Au-Pt compound AuPt, film with its surfaces parallel to the (110) planes, about 8 Å thick, with Ti for the outermost Au
functional: GGA-PBEsol
density of states within about 0.2 eV of the Fermi level: 0.854 states/eV per atom

cesium lead tin oxide Cs2Pb2Sn2O7 [P-3, No. 147]
functional: GGA-PBE
remark: doubtful
hole mass (harmonic mean over directions): 4.667 m_e

cotunnite lead fluoride
functional: GGA-PBE
lattice constant a: 6.573 Å
lattice constant b: 3.942 Å
lattice constant c: 7.830 Å
lab value: a = 6.427, b = 3.891, c = 7.636 Å (diffraction, on the paper's own axes)

cuprostibite (dicopper antimonide)
functional: WC
density of states within about 0.4 eV of the Fermi level: 0.282 states/eV per atom